Calculated properties

Task: estimate the r2SCAN result for the (401̄) Th₂CI₃ surface (space group C2/m).
Answer: work function 3.64 eV

Task: estimate the r2SCAN result for the (112) LaRhGa₄ surface (space group Cmcm).
Answer: surface energy 1.10 J/m2

Task: estimate the Boltzmann equation in the hybrid HSE06 result for CuHg₂InS₄ (space group I4̄2m) (temperature: 300).
Answer: mean lattice thermal conductivity in HSE06 at 300 K 1.91 W/(m K), lattice thermal conductivity in its worst direction at 300 K by the Boltzmann equation in HSE06 1.53 W/(m K), ratio of the best direction's lattice thermal conductivity to the worst's at 300 K by the Boltzmann equation in HSE06 1.37, mean width of the phonons, as a share of their frequency, at 300 K by the Boltzmann equation in HSE06 4.04 % and share of the lattice thermal conductivity that is tunnelling between modes at 300 K by the Boltzmann equation in HSE06 6.89 %

Task: estimate the r2SCAN result for Mg₂Ga₂Se₂S₃ (space group P3̄m1).
Answer: net moment 0.00 μB/atom

Q: What does r2SCAN give for the (001) Cs₂Cr₃Te₆ surface (space group C2/m)?
A: The surface energy is 0.21 J/m2.

Task: estimate the r2SCAN result for CdSnSbP (space group I2₁2₁2₁).
Answer: calculated band gap 0.05 eV

Task: estimate the r²SCAN+rVV10 result for delta-tantalum mononitride (space group Fm3̄m).
Answer: net moment 0.00 μB/atom

Q: What does HSE06 with spin-orbit coupling give for KLiSi₂O₅ (space group P2₁)?
A: The calculated band gap is 6.64 eV.

Task: estimate the r2SCAN result for the (001) magnesium indium telluride surface (space group I4̄).
Answer: surface energy 0.47 J/m2

Q: What does r2SCAN give for Co3Ni (space group Pm-3m)?
A: The net moment is 1.57 μB/atom.

Task: estimate the r2SCAN result for Fe₄CoAl₂ (space group R3̄m).
Answer: shear modulus 80 GPa and Young's modulus 205 GPa

Q: What does Meep, on r²SCAN+rVV10 with the gap of HSE06 give for ZnGaSnSb₃ (space group I4̄2d)?
A: The wire-grid extinction ratio at 193 nm is 13.2 dB and the wire-grid transmittance at 193 nm is 31 %.

Q: What does r²SCAN, harmonic give for Pt (space group Fm-3m)?
A: The ratio of the lowest phonon gap's upper edge to its lower (1 if there is no gap) by r2SCAN is 1, the root-mean-square displacement of Pt along one axis at 0 K by r2SCAN is 0.02982 Å, the mean force constant of Pt by r2SCAN is 176 N/m and the root-mean-square displacement of Pt along one axis at 298 K by r2SCAN is 0.075 Å.

Q: What does Boltzmann equation in r²SCAN give for CuHg₂GaS₄ (space group I4̄2m) (temperature: 300)?
A: The mean lattice thermal conductivity at 300 K by the Boltzmann equation in r2SCAN is 1.10 W/(m K), the lattice thermal conductivity in r2SCAN at 300 K in the worst direction is 0.66 W/(m K), the ratio of the lattice thermal conductivity in r2SCAN at 300 K in the best direction to that in the worst is 1.98, the mean width of the phonons, as a share of their frequency, in r2SCAN at 300 K is 5.2 % and the share of the lattice thermal conductivity that is tunnelling between modes at 300 K by the Boltzmann equation in r2SCAN is 12.95 %.

Task: estimate the r2SCAN result for Pd3Zn5 (space group P4/mmm).
Answer: volume 13.9 Å³/atom

Task: estimate the Boltzmann equation in r²SCAN+rVV10 result for Sr₃AlSb₃ (space group Cmce).
Answer: share of the lattice thermal conductivity that is tunnelling between modes at 300 K by the Boltzmann equation in r2SCAN 10.65 %, ratio of the best direction's lattice thermal conductivity to the worst's at 300 K by the Boltzmann equation in r2SCAN 1.29, lattice thermal conductivity in its worst direction at 300 K by the Boltzmann equation in r2SCAN 1.35 W/(m K), mean width of the phonons, as a share of their frequency, at 300 K by the Boltzmann equation in r2SCAN 1.39 % and mean lattice thermal conductivity in r2SCAN with dispersion forces at 300 K 1.53 W/(m K)
As measured, it has a thermal conductivity of 1.1 W/(m K) (polycrystal, 297 K, less the electrons' part).